Calculated properties

With r2SCAN, we obtain for ordered Zr₀.₇₅Ti₀.₂₅O₂ [No. 121] (remark: without LO-TO splitting) a highest zone-center phonon of 747 cm⁻¹.
With r2SCAN, quasi-harmonic to first order, we obtain for YRh(BO3)2 [R-3] a mean linear thermal expansion at 300 K by r2SCAN of 3.3 10⁻⁶/K, a mean linear thermal expansion from 300 to 1000 K by r2SCAN of 4.6 10⁻⁶/K, a mean Grüneisen parameter at 300 K by r2SCAN of 0.68 and a thermal pressure coefficient at 300 K by r2SCAN of 1.68 MPa/K.
Calculations on MgB2C2 [Cmce] (temperature: 300) with r2SCAN yield a lattice thermal conductivity in its best direction at 300 K by the Boltzmann equation in r2SCAN of 34.90 W/(m K), a mean lattice thermal conductivity with one isotope of each element at 300 K by the Boltzmann equation in r2SCAN of 28.19 W/(m K), a share of the heat-carrying phonons' scattering that is by four-phonon collisions at 300 K by the Boltzmann equation in r2SCAN of 3.8 %, a free path beyond which half of the heat is carried at 300 K by the Boltzmann equation in r2SCAN of 19.8 nm, a lattice thermal conductivity along a at 300 K by the Boltzmann equation in r2SCAN of 29.84 W/(m K) and a lattice thermal conductivity along b at 300 K by the Boltzmann equation in r2SCAN of 34.90 W/(m K).
With r2SCAN, we obtain for Zn₂MgO₃ [No. 160] a shear modulus of 45 GPa and a Young's modulus of 122 GPa.
Calculations on Mg2CdCl6 [P-31m] (temperature: 300, mass of: Cd, mass: 24.3) with Boltzmann equation in r2SCAN+rVV10, with Cd's mass set to 24.3 yield a mean lattice thermal conductivity at 300 K by the Boltzmann equation in r2SCAN, with one element's mass changed of 4.66 W/(m K), a lattice thermal conductivity in its best direction at 300 K by the Boltzmann equation in r2SCAN, with one element's mass changed of 6.38 W/(m K), a lattice thermal conductivity in its worst direction at 300 K by the Boltzmann equation in r2SCAN, with one element's mass changed of 1.21 W/(m K), a ratio of the best direction's lattice thermal conductivity to the worst's at 300 K by the Boltzmann equation in r2SCAN, with one element's mass changed of 5.28, a mean lattice thermal conductivity with one isotope of each element at 300 K by the Boltzmann equation in r2SCAN, with one element's mass changed of 4.72 W/(m K) and a mean width of the phonons, as a share of their frequency, at 300 K by the Boltzmann equation in r2SCAN, with one element's mass changed of 2.81 %.
As measured, MoTe2 (P63/mmc) has a highest zone-centre phonon of 290 cm⁻¹ (micro-Raman). With r2SCAN+rVV10, harmonic, we obtain for alpha-molybdenum(IV) telluride a lowest phonon among the waves that double the cell (negative if imaginary) by r2SCAN of 17 cm⁻¹, a highest phonon at Γ without the LO shift by r2SCAN of 293 cm⁻¹, a lowest optical phonon at Γ (negative if imaginary) by r2SCAN of 24 cm⁻¹, a mean phonon frequency by r2SCAN of 159 cm⁻¹, a zero-point energy by r2SCAN of 29.6 meV per atom and a ratio of the lowest phonon gap's upper edge to its lower (1 if there is no gap) by r2SCAN of 1.25.
With r2SCAN, we obtain for ordered Hf₀.₅Zr₀.₅PtGe [No. 115] a calculated least direct gap of 1.31 eV.
With r2SCAN+U, we obtain for CrLu₂SbO₇ [No. 91] a calculated band gap of 2.63 eV.
Calculations on rock-salt lutetium monosulfide with G₀W₀@r2SCAN yield a lifetime of electrons at 2 eV by G0W0 of 7.1 fs, an inelastic mean free path of electrons at 2 eV by G0W0 of 6.4 nm, an inelastic mean free path of electrons at 5 eV by G0W0 of 0.9 nm, a lifetime of holes at 2 eV by G0W0 of 3.6 fs and an inelastic mean free path of holes at 2 eV by G0W0 of 2.7 nm.
With the Bethe-Salpeter equation for an X-ray absorption spectrum (on r2SCAN's bands), we obtain for WRb₂OF₆ [No. 8] a cross-section at the first peak of the O K edge by the Bethe-Salpeter equation of 5.08 Mb.
Calculations on PdCa₂H₄ [No. 62] with r2SCAN yield a shear modulus of 29 GPa and a Young's modulus of 76 GPa.
Calculations on MnTl₃O₃ [No. 2] with r2SCAN+U yield a density of 8.07 g/cm³ and an energy above competing phases of 49 meV/atom.
Calculations on Fe3Be2Si3 [P4/mmm] with PBEsol yield a formation energy of -0.50 eV per atom.
Calculations on Ga₂CuCo₈Ta₉Ge₇ [No. 119] (temperature: 300) with r2SCAN yield a mean lattice thermal conductivity with one isotope of each element at 300 K by the Boltzmann equation in r2SCAN of 18.29 W/(m K), a share of the heat-carrying phonons' scattering that is by four-phonon collisions at 300 K by the Boltzmann equation in r2SCAN of 2.0 % and a free path beyond which half of the heat is carried at 300 K by the Boltzmann equation in r2SCAN of 106.1 nm.
Calculations on PdGe₂O₆ [No. 58] with Boltzmann equation in r2SCAN yield a share of the lattice thermal conductivity that is tunnelling between modes at 300 K by the Boltzmann equation in r2SCAN of 2.71 %, a ratio of the best direction's lattice thermal conductivity to the worst's at 300 K by the Boltzmann equation in r2SCAN of 2.40, a lattice thermal conductivity in its worst direction at 300 K by the Boltzmann equation in r2SCAN of 13.31 W/(m K), a mean width of the phonons, as a share of their frequency, at 300 K by the Boltzmann equation in r2SCAN of 1.08 %, a mean lattice thermal conductivity at 300 K by the Boltzmann equation in r2SCAN of 20.17 W/(m K) and a mean lattice thermal conductivity in r2SCAN at 300 K in grains of 20 nm of 7.6 W/(m K).
With r2SCAN+rVV10, harmonic, we obtain for In₂CuNaTe₄ [No. 121] (element: Cu) a lowest optical phonon at Γ (negative if imaginary) by r2SCAN of 34 cm⁻¹, a highest phonon at Γ without the LO shift by r2SCAN of 209 cm⁻¹, a lowest phonon among the waves that double the cell (negative if imaginary) by r2SCAN of 26 cm⁻¹, a most imaginary phonon (negative, or 0 if there is none) by r2SCAN of 0 cm⁻¹, a top of the phonon spectrum by r2SCAN of 212 cm⁻¹ and a mean phonon frequency by r2SCAN of 116 cm⁻¹.